SrRhF6 in R-3m, (11-20)-oriented surface, film thickness 7.2 Å by r²SCAN -> ionization energy 7.82 eV
β-WSi2 by PET-OMAD-S (machine-learned potential) -> Hill-averaged shear modulus GH 136.0 GPa, E_Hill 336.9 GPa, second-order elastic constant C11 409.4 GPa, second-order elastic constant C12 88.49 GPa, second-order elastic constant C13 142.1 GPa, second-order elastic constant C33 372.4 GPa; vs experiment: WSi2 (I4/mmm): shear modulus 204 GPa, Young's modulus 467.9 GPa
Nb3WV2C6 in Pm, v_Nb× center (site 1 of 3), calculated in a cell of 24 atoms by r²SCAN+SOC -> mean density of states in a window of roughly ±0.4 eV centred on EF 0.391 states/eV per atom
Sc2Rh4ZnSn in R-3m, Al_Zn center, 1 out of 4 by r²SCAN+rVV10 -> mean density of states in a window of roughly ±0.4 eV centred on EF 0.390 states/eV per atom
Cr2PdTe6 in P-31m by r²SCAN+rVV10 -> E_form -0.34 eV atom⁻¹
Sc2ZrZn in P4/mmm, (110)-oriented surface, film thickness 4.5 Å by HISS -> computed electronic band gap 0.00 eV
AuHS in Aem2, two-dimensional (2D) nanosheet, layer number N = 1 by HSE12 -> ionization energy 5.54 eV
Sr2ZnIn2 in C2/m, V_In× center (next to 2 Zn), calculated in a cell of 30 atoms by PBEsol -> mean density of states in a window of roughly ±0.4 eV centred on EF 0.680 states/eV per atom
Ba2NiO4 in I4/mmm, (001)-oriented surface, film thickness 6.4 Å by r²SCAN -> mean density of states in a window of roughly ±0.2 eV centred on EF 0.893 states/eV per atom
TaTi2C2Si in P-3m1, B_i× center, 48-site supercell, all Δμ = 0 relative to the elemental phases by MACE-MPA-0 (machine-learned potential) -> formation energy E_f 0.48 eV
CsBH4 in F-43m, (001)-oriented surface, film thickness 14.4 Å by r²SCAN -> computed electronic band gap 5.96 eV
Y5Sb3 in P6_3/mcm, Pb_Sb center, 1 out of 12 by optB88-vdW (remark: doubtful: it includes the strain energy of another functional's geometry) -> energy of substitution 1.01 eV
Pb2Sn2S3Se in R-3m by PBEsol -> Hill-averaged shear modulus GH 32.77 GPa, E_Hill 82.94 GPa, second-order elastic constant C11 100.2 GPa, second-order elastic constant C12 30.44 GPa, second-order elastic constant C13 46.02 GPa, second-order elastic constant C33 85.37 GPa
Au2Sn3 in P6_3/mmc by PET-MAD-S 1.6 (machine-learned potential) -> Hill-averaged shear modulus GH 16.25 GPa, E_Hill 45.63 GPa, second-order elastic constant C11 101.4 GPa, second-order elastic constant C12 67.02 GPa, second-order elastic constant C13 66.65 GPa, second-order elastic constant C33 112.5 GPa
W2Mo2Ru10AgIr in Imm2 by r²SCAN -> mean nearest-neighbour (NN) distance of iridium for a coordination number of 12 2.707 angstrom
ordered K0.5Li0.5CuCl2 in I222 by HSE06 -> V/N 25.2 Å^3/atom
B1 ZnO by PBEsol -> V/N 9.8 Å^3/atom; vs experiment: ZnO (P63mc): volume 11.80 Å³/atom (diffraction)
SrPd2In in R-3m, neutral Pd vacancy, 32-atom cell by PBEsol -> mean density of states in a window of roughly ±0.4 eV centred on EF 0.479 states/eV per atom
Ag2CdSnS2Se2 in Fmm2, O_S center, 1 out of 8 by SevenNet-0 (machine-learned potential) -> energy of substitution -0.58 eV
BaWN3 in P1, V_Ba× center (site 1 of 2), calculated in a cell of 30 atoms by DSH -> computed electronic gap between occupied and empty levels 1.507 eV, highest spin magnetic moment among all atomic sites 0.255 μB
MgLaCu in P-62m, V_La× center, 27-site supercell, all Δμ = 0 relative to the elemental phases by N12 (remark: doubtful: it includes the strain energy of another functional's geometry) -> formation energy E_f 2.78 eV
WMo2Se4Te2, Bi substituting for Se (site 2 of 4) in a sheet, 1 in 12 by HSE12 -> computed maximum gap around the Fermi energy 1.010 eV, computed electronic gap between occupied and empty levels 0.936 eV, total magnetic moment per cell 1 μB, highest spin magnetic moment among all atomic sites 0.375 μB
FeIr7 in I4/mmm, Co_Fe center, 1 out of 4 by HSE06 (remark: doubtful: it includes the strain energy of another functional's geometry) -> energy of substitution 0.35 eV
MgAg2SiTe4 in I-42m, (100) surface, 12.6 Å film by TASK -> ionization energy 5.71 eV
Ag2CrO2 in P-3m1, V_O× center, 35-site supercell, all Δμ = 0 relative to the elemental phases by PBEsol -> formation energy E_f 4.34 eV
Ir2Co2PtAl5 in P-1, Si_Al center (next to 6 Al, 3 Co, 4 Ir and 1 Pt), 1 out of 15 by r²SCAN -> a-axis lattice constant 4.017 angstrom, cell length b 5.144 angstrom, c 6.957 angstrom, average distance from the impurity site to the 14 nearest atoms 2.714 angstrom, change in average atomic volume -0.241 %
CuAl2-type FeSn2, Nb_Fe center, Nb doping level: 25% by TASK (remark: not the ground state) -> mean density of states in a window of roughly ±0.4 eV centred on EF 0.564 states/eV per atom, spin polarization ratio near the Fermi energy -16.02 %, total magnetic moment per cell 7.51 μB, highest spin magnetic moment among all atomic sites 3.049 μB
HfPd3Ga2 in P-3m1, Li_Pd center (next to 7 Ga, 1 Hf and 6 Pd), 1 out of 18 by r²SCAN -> energy of substitution 0.40 eV
L12 Pt3In, (111)-oriented surface, film thickness 6.9 Å by r²SCAN -> average distance from each atom to its closest neighbor 2.790 angstrom, distance between the top and bottom atomic planes of the slab 4.973 angstrom, shortest interatomic distance 2.777 angstrom
HfTi2Zn3 in P4/mmm, (110)-oriented surface, film thickness 8.9 Å by r²SCAN -> E_surf 2.01 J/m^2
PtPd2Ag3 in P-3m1, Pt_Ag× center, calculated in a cell of 36 atoms by PBEsol -> mean density of states in a window of roughly ±0.4 eV centred on EF 0.738 states/eV per atom
Ca2MgCu4 in I4/mcm, Cd_Mg center, 1 out of 4 by PBEsol -> mean density of states in a window of roughly ±0.4 eV centred on EF 0.463 states/eV per atom